Computed values

With r²SCAN+rVV10, we obtain for IrNiSi (space group P-62m) (remark: doubtful: it includes the strain energy of another functional's geometry) a ΔE_f of -0.53 eV atom⁻¹.
With PBE+D3(BJ), we obtain for SnGeBi3SbTe8 (space group Cm) an average bond length from Bi to its 6 closest atoms of 3.144 angstrom and an average bond length from Sb to its 6 closest atoms of 3.111 angstrom.
Calculations on a (10-10) slab of Ti2NbN3 (space group P-3m1) (film thickness 7.8 Å) with LDA yield an E_vac − E_F of 3.87 eV.
Calculations on an isolated sheet of HfPtS4 (space group P2/m) (2 ML) with PBE+D3(BJ) yield a calculated band gap of 1.00 eV.
Calculations on a (0001) slab of hexagonal tungsten disilicide (space group P6222) (film thickness 11.0 Å) with RPBE yield an E_vac − E_F of 4.18 eV. In the lab, WSi2 (I4/mmm) shows a work function of 4.7 eV (300 K).
With GGA-PBEsol, we obtain for the (11-20) surface of 2H-CuAlO2 (space group P63/mmc) (7.1 Å film) a mean NN distance of 1.834 angstrom, a film thickness t from the outermost nuclear positions of 5.808 angstrom and a minimum interatomic distance of 1.774 angstrom.
With r²SCAN+D3(BJ), we obtain for the (100) surface of AlCu (space group C2/m) (3.8 Å film) an E_vac − E_F of 4.37 eV.
With LAK, we obtain for a (100) slab of AlB2N3 (space group I-4m2) (film thickness 8.1 Å) an EA of 3.80 eV.
Calculations on neutral interstitial O in δ-titanium mononitride (titanium-rich, 32 atoms/cell) with GGA-PBEsol yield a formation energy of 2.41 eV.
With HSE06@PBE, we obtain for a (11-20)-oriented slab of Ga2AlP2Sb (thickness ≈ 8 Å, indices referred to the ordered cell, As substituted for the outermost Sb) a calculated min. direct gap of 1.910 eV.
Calculations on a neutral O vacancy defect (site 4 of 6) in α-Bi2SeO5 (32-atom cell, chemical potentials of the pure elements) with PBEsol+D3(BJ) (remark: doubtful: it includes the strain energy of another functional's geometry) yield a formation energy of 2.13 eV.
With r²SCAN, we obtain for a (0001) slab of W3Re (space group R-3m) (film thickness 3.6 Å) (remark: doubtful: it includes the strain energy of another functional's geometry) an E_surf of 3.51 J m-2.
With GGA-PBEsol, we obtain for a (010) slab of ordered GeS0.5Te0.5 (space group Cm) (film thickness 8.0 Å) an EA of 4.12 eV.
With LDA, we obtain for GeSiO4 (space group Pc) an a-axis lattice constant of 4.974 angstrom, a b lattice parameter of 5.031 angstrom and a cell parameter along the c axis of 8.527 angstrom.
Calculations on Nb2Cr2CN (space group P4mm) with PET-OMat-S (machine-learned potential) (remark: without LO-TO splitting) yield a highest-frequency Γ mode without LO–TO splitting of 602 cm-1.
With revTPSS, we obtain for N replacing C (next to 1 Si and 3 Ti) in TiSiC2 (space group P3m1) (-1.5% biaxial strain in the (0001) plane (indexed on the ordered cell), 1 in 16) (remark: doubtful: the moment doesn't fit the electron count, so bands are partly filled on this k-mesh) a net magnetic moment of the simulation cell (spin only) of 0.681 μ_B and a maximum local spin moment of 0.086 μ_B.
Calculations on MoWPt4NiSi5 (space group Pm) with AM05 (remark: doubtful: it includes the strain energy of another functional's geometry) yield a ΔE_f of -0.50 eV atom⁻¹.
With BLYP, we obtain for FeScO3 (space group R32) a maximum local spin moment of 3.634 μ_B. As measured, FeScO3 (R3c) has an ordered moment of 3.71 μB (for Fe, roughly, at 5 K).
Calculations on a (111) film of Sn (about 8 Å thick) with r²SCAN yield an E_vac − E_F of 3.77 eV.
Calculations on a (11-20) slab of CSi3 (space group R3m) (film thickness 5.0 Å) with GGA-PBEsol yield a mean NN distance of 1.982 angstrom, a film thickness t from the outermost nuclear positions of 4.497 angstrom and a minimum interatomic distance of 1.811 angstrom.
Calculations on a (100) slab of Zr2PbSi (space group Pmn21) (film thickness 8.0 Å) with GGA-PBE yield an E_vac − E_F of 3.79 eV.
With MACE-MPA-0 (machine-learned potential), we obtain for the (11-20) surface of NaCrSe2 (space group R-3m) (3.7 Å film) an E_surf of 0.39 J m-2.
With GGA-PBEsol, we obtain for a neutral Al vacancy defect (site 1 of 2) in InAl2N3 (space group Cmc21) (24-atom cell, chemical potentials of the pure elements) (remark: doubtful: it relaxed to a cell whose proportions differ from the given one's by over 8%) a formation energy of 9.06 eV.
With PET-OMat-S (machine-learned potential), we obtain for MnCo3 (space group Pm-3m) a K_0 of 112 GPa.